First-principles data

Compound  Symmetry  System  Theory  Electron affinity [eV]  experiment
alpha-cristobalite SiO2  P43212  (001) surface, 8.8 Å film  LDA  4.7  SiO2 (amorphous): electron affinity = 0.9 eV (298 K)
(010)-oriented NaLiAl2O4 surface  C2/m  7.1 Å film  PBEsol  2.2  -
GaAlSbBi  -  (11-20) film, about 9 Å thick (on the ordered crystal's own axes)  r2SCAN  3.8  -
Pb2Sn4Se3Te3  P2/m  (110) surface, 3.8 Å film  r2SCAN  4.1  -
BiF3  Pnma  (100) surface, 9.8 Å film  PBE  3.3  -
(110)-oriented zinc blende indium monophosphide surface  -  8.4 Å film  PBE  4.0  electron affinity = 4.4 eV ((110) face, derived from the photoelectric threshold)
tungsten(IV) sulfide  -  neutral point defect V_S in a sheet, 36-atom cell  HSE06  4.1  -
(11-20)-oriented SnGe2SeTe2 surface  P3m1  8.3 Å film  PBEsol  4.1  -